Within PBEsol, FeSi-type RhGe(001) surface (thickness t = 12.1 Å) is found to have a density of states within about 0.2 eV of the Fermi level of 0.504 states/eV per atom.
Au1 Co1 (P4/mmm, no. 123) was studied in PBE, where its bulk modulus equals 159 GPa.
Within MACE-MPA-0 (machine-learned potential), P substituting for S (site 2 of 3) in α-Al2S3 (P61) (1 in 18) is found to have a substitution energy of 1.90 eV.
Within r²SCAN, a free-standing 2D crystal of Bi1 Cl3 is found to have an electron affinity of 4.22 eV.
The (100) surface of HfTiO4 (C2) (9.7 Å film) was studied in PBEsol, where its mean distance to the nearest neighbour equals 1.883 Å, its distance between the film's outermost nuclei equals 9.109 Å and its shortest distance between two atoms equals 1.791 Å.
Experiment gives TiSi2 (Fddd) a work function of 4 eV (approximate mid-value of reported values). C54 TiSi₂(001) surface (thickness t = 10.6 Å) was studied in PBEsol, where its work function equals 3.78 eV.
Within PBE+D3(BJ), Ga2 S1 Te2 (Cc, no. 9) is found to have a mean electron mass of 0.16 m_e.
A free-standing 2D crystal of Mo1 Re1 S4 (Pm, no. 6) (1-layer slab) was studied in PBE+D3(BJ), where its cleavage energy equals 0.58 J/m2.
In the lab, In1 N1 (P63mc) shows an electron affinity of 5.8 eV (approximate value). In1 N1(101̄0) surface (thickness t = 15.5 Å) was studied in rSCAN, where its electron affinity equals 5.11 eV.
A neutral As vacancy (next to 3 Al and 1 In) in InAlPAs (R3m) (32-atom cell, from the pure elements) was studied in SevenNet-0+D3(BJ) (machine-learned potential), where its defect formation energy equals 2.92 eV.
Within r²SCAN, rock-salt ScS(110) surface (thickness t = 3.6 Å) is found to have a mean distance to the nearest neighbour of 2.452 Å, a distance between the film's outermost nuclei of 2.218 Å and a shortest distance between two atoms of 2.452 Å.
The point defect V(Te)⁰ (next to 1 Sn and 2 Zr) in a sheet of Sn1 Te4 Zr1 (36-atom cell, μi = μi(pure element)) was studied in PET-OMAD-S (machine-learned potential), where its defect formation energy equals 0.72 eV.
Within PBE, the (010) surface of Ge2Sb2Te5 (Cm) (12.2 Å film) is found to have an ionization energy of 4.58 eV.
Within PBEsol, the point defect Rb(Ba) in MgCu2-type BaRh₂ (1-in-8 replacement) is found to have a substitution energy of 2.54 eV.
Hf1 O4 W1(001) surface (P2₁, no. 4) (thickness t = 5.2 Å) was studied in PBE, where its mean distance to the nearest neighbour equals 1.966 Å, its distance between the film's outermost nuclei equals 4.335 Å and its shortest distance between two atoms equals 1.930 Å.
ordered Ga₀.₅Al₀.₅Sb(112̄0) surface (R3m, no. 160) (thickness t = 8.8 Å) was studied in PBE, where its ionization energy equals 4.70 eV.
The point defect Fe(Co) in Co1 Sb1 Ti1 (R3m, no. 160) (25% Fe-doped, at a (111) biaxial strain of -2% (ordered structure's axes)) was studied in RPBE (remark: doubtful: the moment doesn't fit the electron count, so bands are partly filled on this k-mesh), where its net spin moment of the cell equals 0.612 μB and its largest spin moment on one atom equals 0.569 μB.
Within PBEsol, corundum-type In₂S₃(0001) surface (thickness t = 5.9 Å) is found to have an electron affinity of 4.60 eV.
Cr2 O6 V1(001) surface (P4₂/mnm, no. 136) (thickness t = 12.8 Å) was studied in PBEsol, where its mean distance to the nearest neighbour equals 1.837 Å, its distance between the film's outermost nuclei equals 11.39 Å and its shortest distance between two atoms equals 1.780 Å.
Within LDA, a free-standing 2D crystal of ordered SnS₀.₅Se₀.₅ (P2₁/m, no. 11) (1-layer slab) is found to have a cleavage energy of 0.45 J/m2.
A thin (001)-oriented layer of Cd1 O1 (about 12 Å thick, with strontium in place of the outermost cadmium) was studied in r²SCAN, where its electron affinity equals 1.93 eV.
The (010) surface of CoP2 (P21/c) (11.1 Å film) was studied in PBEsol, where its ionization energy equals 5.01 eV.
Within PBE, NbN (Amm2) (under -0.75% of biaxial strain in the (11-20) plane) is found to have a density of states within about 0.4 eV of the Fermi level of 0.132 states/eV per atom.
In the lab, Cu2SnS3 (Cc) shows a formation enthalpy of -263.8 kJ/mol (powder, measured enthalpy of 2CuS + SnS reaction). mohite (Cu₂SnS₃) was studied in PBEsol, where its energy of formation equals -0.37 eV/atom.
zinc-blende AlN(110) surface (thickness t = 6.2 Å) was studied in RPBE (remark: doubtful: it includes the strain energy of another functional's geometry), where its surface energy equals 2.10 J/m2.
Within PBEsol, the point defect S(N) (5-fold site) in Mg3 N3 V1 (Cmcm, no. 63) (1-in-12 replacement) is found to have a lattice constant a of 7.986 Å, a lattice constant b of 9.594 Å, a lattice constant c of 4.509 Å, a mean distance from the doped site to its nearest neighbour of 2.185 Å and a change in volume per atom of 4.548 %.
Within PBEsol, ordered Mg₀.₅Zn₀.₅O(112̄0) surface (R3m, no. 160) (thickness t = 8.1 Å) is found to have an ionization energy of 5.54 eV.
Experiment gives AlAs (F-43m) a smallest direct gap of 3.03 eV (zincblende, 300 K, excitonic gap, high impurity content, photoluminescence). zinc-blende AlAs (F-43m) was studied in HSE06, where its calculated smallest direct gap equals 2.849 eV.
In2GaN3 (P3m1) was studied in PBE, where its lattice constant a equals 3.461 Å and its lattice constant c equals 16.94 Å.
ordered Hg₀.₅Zn₀.₅Te (R3m, no. 160) was studied in MACE-MPA-0 (machine-learned potential), where its energy of formation equals -0.32 eV/atom.
Within PBEsol, the (11-20) surface of NiFe (P-6m2) (4.9 Å film) is found to have a mean distance to the nearest neighbour of 2.392 Å, a distance between the film's outermost nuclei of 3.619 Å and a shortest distance between two atoms of 2.384 Å.
Within PBE+D3, a neutral F interstitial in β-Ge3N4 (P63/m) (28-atom cell, N-rich) (remark: doubtful: it includes the strain energy of another functional's geometry) is found to have a defect formation energy of -0.76 eV.